1. wurtzite AlN in P63mc, +3% uniaxial strain along [11-20], other dimensions held: HSE06 computed band gap 5.17 eV; vs lab value: unstrained AlN (2H, P63mc): band gap = 6.2 eV (direct)
2. dizirconium silicide in #140: r2SCAN formation energy -0.84 eV/atom; vs lab value: formation enthalpy = -210 kJ/mol, or -0.724 eV/atom (298 K)
3. Ga3NP2 in #119, under biaxial strain of -0.75% in the (001) plane: PBEsol computed smallest direct gap 0.156 eV
4. periclase (magnesium monoxide), -0.8% uniaxial deformation along [001]: PBEsol hole mass (harmonic mean over directions) 0.841 m_e, energy relative to the unstrained cell 0.558 meV/atom, uniaxial stress, positive in tension -2.161 GPa
5. RuAgCu2 in #119: AM05 computed band gap 0.00 eV
6. zinc blende germanium carbide in #216: PBE+D3 volume 12.2 Å³/atom
7. ordered Sc0.5Al0.5N in #129, under biaxial strain of +2.4% in the (001) plane: HSE03 computed smallest direct gap 1.057 eV
8. beryllium in #194, +1.2% uniaxial deformation along [0001]: r2SCAN density of states within about 0.2 eV of the Fermi level 0.054 states/eV per atom, Drude plasma energy (mean over directions) 5.686 eV, Drude plasma energy (in the basal plane) 6.101 eV, Drude plasma energy (along c) 4.749 eV, resistivity times mean free path, ρλ (mean over directions) 20.41 10⁻¹⁶ Ω m², resistivity times mean free path, ρλ (in the basal plane) 18.17 10⁻¹⁶ Ω m²
9. cooperite (platinous sulfide), under biaxial strain of -3% in the (001) plane: PET-OMat-S (machine-learned potential) volume 18.4 Å³/atom; vs lab value: unstrained PtS (P42/mmc): volume = 18.36 Å³/atom (diffraction)
10. carborundum in #187: GFN1-xTB (tight binding) volume 9.8 Å³/atom; vs lab value: SiC (R3m): volume = 10.35 Å³/atom (diffraction)
11. KYTe2 in #166: GW (G0W0@PBEsol) computed band gap 2.23 eV
12. wurtzite boron monophosphide in #186, +2% uniaxial deformation along [0001]: PBEsol transverse speed of sound in a polycrystal 7.364 km/s, elastic Debye temperature 1056 K; vs lab value: unstrained BP (F-43m): Debye temperature = 985 K
13. fcc copper, pressurized to 8 GPa: r2SCAN volume 10.9 Å³/atom; vs lab value: Cu (Fm-3m) at ambient pressure: volume = 11.81 Å³/atom (diffraction)
14. palladium monotelluride in #194, constrained to the ScTe lattice: AM05 density of states within about 0.2 eV of the Fermi level 0.628 states/eV per atom
15. half-Heusler MgCuSn: PET-OMAD-S (machine-learned potential) longitudinal speed of sound in a polycrystal 4.438 km/s, transverse speed of sound in a polycrystal 2.489 km/s, elastic Debye temperature 307.0 K
16. Zr2TiC3 in #139: PET-OMAD-S (machine-learned potential) shear modulus (Hill average) 152.7 GPa, Young's modulus (Hill average) 371.2 GPa, elastic constant C11 419.4 GPa, elastic constant C12 156.5 GPa, elastic constant C13 79.35 GPa, elastic constant C33 491.1 GPa